DFT results

Compound	Symmetry	System	Theory	Remark	Result	lab value
rhombohedral Ga2AlB2N5	R3m	-	vdW-DF-cx	-	heat of formation -0.94 eV per atom	-
orthorhombic YSc2InN4	Pmmm	(010) biaxial strain, ε = +0.75%	r²SCAN	-	lattice parameter along the a axis 3.321 Å; b 4.676 Å; c lattice constant 6.567 Å; mass per unit volume 5.694 g/cm3; average nearest-neighbor distance ⟨d_NN⟩ 2.320 Å; shortest center-to-vertex distance in the Y coordination polyhedron 2.338 Å	-
cubic Si	Ia-3	-	PET-OMat-S (machine-learned potential)	-	cell volume per atom 18.4 Å3/atom	volume = 18.26 Å³/atom (diffraction)
tetragonal Ni2AuIn	P4/mmm	-	PBEsol	-	density of states within about 0.2 eV of the Fermi energy 0.324 states/eV per atom; shear modulus (VRH average) 66.88 GPa; Hill-averaged Young's modulus 177.4 GPa; second-order elastic constant C11 250.3 GPa; second-order elastic constant C12 117.9 GPa; second-order elastic constant C13 146.7 GPa	-
monoclinic Cu2CdTiSTe3	Cm	-	SevenNet-0 (machine-learned potential)	without LO-TO splitting	maximum zone-center phonon frequency (no LO-TO splitting) 341 cm⁻¹	-
tetragonal ZnSn4SeTe4	I4mm	-	r²SCAN	-	mass per unit volume 6.279 g/cm3; average nearest-neighbor distance ⟨d_NN⟩ 2.921 Å; lattice parameter along the a axis 4.412 Å; c lattice constant 30.69 Å; mean Zn-site bond distance (CN = 6) 3.017 Å	-
CdPbSeTe	P3m1	at 1.5 GPa	HSE06+D3(BJ)	-	cell volume per atom 30.4 Å3/atom	-
CdZn3O4	R3m	-	r²SCAN	without LO-TO splitting	maximum zone-center phonon frequency (no LO-TO splitting) 586 cm⁻¹	-
tetragonal MoGaSb	I4mm	-	PET-OMAD-S (machine-learned potential)	-	cell volume per atom 16.9 Å3/atom	-
orthorhombic LaScO3	Pnma	(001) biaxial strain, ε = +0.8%	r²SCAN	-	static dielectric constant ε_0 30.7	unstrained LaScO3 (Pnma): static permittivity = 30 (298 K)
rhombohedral PdSnTe2	R-3m	-	HSE06	without LO-TO splitting	maximum zone-center phonon frequency (no LO-TO splitting) 132 cm⁻¹	-
monoclinic Ba2BiTaO6	C2/m	uniaxial strain ∥ [001]: -1%	HSEsol	-	calculated min. direct gap 3.533 eV	Ba2BiTaO6 (R-3): band gap = 3.2 eV (film, 40 nm, optical absorption)
trigonal YSc4InN6	P3m1	-	PET-OMAD-S (machine-learned potential)	-	lowest ω_opt(Γ) (< 0 if imaginary) 86.89 cm⁻¹; average lattice thermal conductivity at room temperature 10.42 W/m·K; lattice thermal conductivity κ_⊥ (normal to c) at room temperature 11.45 W/m·K; lattice thermal conductivity parallel to c (300 K) 8.339 W/m·K; average κ_L at room temperature (isotopically pure) 10.42 W/m·K	-
tetragonal ordered AgIn0.5Al0.5Se2	I-4	-	HSE06	-	heat of formation -0.66 eV per atom	-
monoclinic BiSbSeTe2	P2/m	-	PET-OMAD-S+D3(BJ) (machine-learned potential)	-	cell volume per atom 28.9 Å3/atom	-
tetragonal YLuNi2Sb2	P-4m2	(1,1) superlattice	r²SCAN	-	average lattice thermal conductivity at room temperature 6.559 W/m·K; lattice thermal conductivity κ_⊥ (normal to c) at room temperature 6.590 W/m·K; lattice thermal conductivity parallel to c (300 K) 6.495 W/m·K; average κ_L at room temperature (isotopically pure) 6.667 W/m·K	-
cubic ScNi4Ga	F-43m	-	SevenNet-0 (machine-learned potential)	-	polycrystalline longitudinal sound velocity 5.445 km/s; S-wave velocity of the polycrystalline material 2.441 km/s; elastic-constant Debye temperature T_D 349.2 K	-
orthorhombic TaNb4Mo	Cmmm	-	vdW-DF3-opt2	-	calculated bandgap 0.00 eV	-
trigonal Ga2BP3	P3m1	-	PET-OMat-S (machine-learned potential)	-	shear modulus (VRH average) 59.52 GPa; Hill-averaged Young's modulus 147.5 GPa; second-order elastic constant C11 168.5 GPa; second-order elastic constant C12 50.96 GPa; second-order elastic constant C13 47.79 GPa; second-order elastic constant C33 221.4 GPa	-
monoclinic TaTi3C2	Pm	-	PBEsol	-	density of states within about 0.2 eV of the Fermi energy 0.685 states/eV per atom; shear modulus (VRH average) 55.74 GPa; Hill-averaged Young's modulus 151.0 GPa; directionally averaged bare plasma frequency 4.059 eV; ρ_0λ averaged over transport directions 11.02 10⁻¹⁶ Ω m²; Poisson's ratio (Hill) 0.354	-
tetragonal CuRhPt2Al4	P4mm	-	PET-OMat-S (machine-learned potential)	-	lowest ω_opt(Γ) (< 0 if imaginary) 58.25 cm⁻¹	-
WPt5	P-62m	+2% uniaxial strain along [1-100]	optB88-vdW	-	density of states within about 0.2 eV of the Fermi energy 1.123 states/eV per atom; total energy per atom referenced to zero strain 4.445 meV atom⁻¹; uniaxial stress σ (positive in tension) 4.294 GPa	-
hexagonal LiO	P63/mmc	+0.8% biaxial strain in the (0001) plane	PBEsol	without LO-TO splitting	maximum zone-center phonon frequency (no LO-TO splitting) 829 cm⁻¹	unstrained LiO (P63/mmc): highest zone-centre phonon = 790 cm⁻¹ (powder, Raman)
monoclinic Pb3Sn3SeS5	Cm	(100) biaxial strain, ε = +1.5%	HSE06	-	distance from Pb to its farthest first-shell neighbor 2.795 Å; strain perpendicular to the (100) plane -0.953 %	-